1. rhombohedral Co1 Fe2 Pd1 (R3m): PBE D(E) averaged from about 0.2 eV below to about 0.2 eV above EF 0.898 states/eV per atom, average Fermi velocity 2.845 10⁵ m/s, spin polarization near the Fermi level -65.39 %, largest atomic spin magnetic moment 2.828 Bohr magnetons
2. Ta2WMoS8 (Cm), +0.8% biaxial strain in the (001) plane: PBE+D3(BJ) D(E) averaged from about 0.4 eV below to about 0.4 eV above EF 0.411 states/eV per atom, strain energy Es 0.901 meV per atom, mean in-plane stress (negative in compression) 1.034 GPa
3. hexagonal Al2 Ni7 Si2 (P-6m2): PBEsol formation enthalpy -0.5 eV atom⁻¹
4. cubic Al1 Mo6 Pt1 (Pm-3): PET-OMat-S (machine-learned potential) G_VRH 88.43 GPa, VRH-averaged elastic modulus E 233.6 GPa, elastic constant C11 371.2 GPa, elastic constant C12 140.4 GPa, elastic constant C44 73.94 GPa
5. 51R-SiC (R3m), biaxial ε∥ = +1%, (0001) plane: PBEsol theoretical band gap 1.8 eV; vs expt.: unstrained SiC (6H, P63mc): band gap 3.0 eV (UV-Vis-NIR transmission)
6. tetragonal ordered Pb2Sn0.25Si0.25Ge0.5 (I4/mmm): PBEsol theoretical band gap 0.0 eV
7. MnFe3N (Pm-3m), -3% uniaxial strain along [110], other dimensions held: revPBE magnetic moment 1.7 μB/atom
8. orthorhombic ordered Ta0.5Nb0.5P (Imm2), biaxial ε∥ = +0.5%, (010) plane: LDA cell volume per atom 15 Å^3/atom
9. orthorhombic Hf1 Nb1 Si2 (Pmmm): revPBE theoretical band gap 0.0 eV
10. monoclinic Li1 S4 Zr2 (C2/m), ε_biax = -3.6% in the (100) plane, all other strains zero: PET-OMat-S (machine-learned potential) strain energy Es 28.62 meV per atom, mean in-plane stress (negative in compression) -6.608 GPa
11. rhombohedral Ag1 La1 O2 (R-3m), 10 GPa: PBEsol cell volume per atom 17 Å^3/atom
12. tetragonal Al1 P2 Ti1 (P-4m2): SevenNet-l3i5 (machine-learned potential) cell volume per atom 22 Å^3/atom
13. rhombohedral ordered InAl0.5Ga0.5O3 (R3), biaxial ε∥ = +1%, (0001) plane: PET-OMat-S (machine-learned potential) strain energy Es 2.665 meV per atom, mean in-plane stress (negative in compression) 3.789 GPa
14. SnC3O8 (C2/m): PBEsol (remark: doubtful: it includes the strain energy of another functional's geometry) formation enthalpy 0.1 eV atom⁻¹
15. tetragonal Pb1 Si9 (I-4), +1.8% shear, axes [110] and [001]: WC (remark: doubtful) CBM effective mass 0.26 m0
16. rhombohedral Pb1 Sn1 (R-3m), relaxed from R3m: r2SCAN structural energy difference relative to the P4/mmm form -0.14 meV per atom
17. orthorhombic O6 Pb1 Sn2 Sr1 (Pmm2): PBEsol theoretical minimum direct band gap 1.683 eV
18. monoclinic Mo1 Si8 Ta1 W2 (P2/m): PET-MAD-S 1.6 (machine-learned potential) bulk modulus B0 182 GPa
19. monoclinic Mo1 S2 (P21/m): r²SCAN+D3(BJ) cell volume per atom 18 Å^3/atom; vs expt.: Mo1 S2 (R3m): volume 17.73 Å³/atom (diffraction)
20. cubic Nb1 S1 Te1 (F-43m): MACE-MPA-0 (machine-learned potential) cell volume per atom 26 Å^3/atom
21. MgPbZrHfO6 (I-4): r2SCAN theoretical minimum direct band gap 3.656 eV
22. Ca2AlTaO6 (P4/mmm): SevenNet-l3i5+D3(BJ) (machine-learned potential) formation enthalpy -3.1 eV atom⁻¹
23. trigonal Hf1 Mo3 N4 (P-3m1): PET-OMAD-S (machine-learned potential) bulk modulus B0 319 GPa
24. triclinic Al1 Cs1 O4 Si1 (P1): SevenNet-l3i5 (machine-learned potential) cell volume per atom 17 Å^3/atom; vs expt.: Al1 Cs1 O4 Si1 (Pna21): volume 16.22 Å³/atom (diffraction)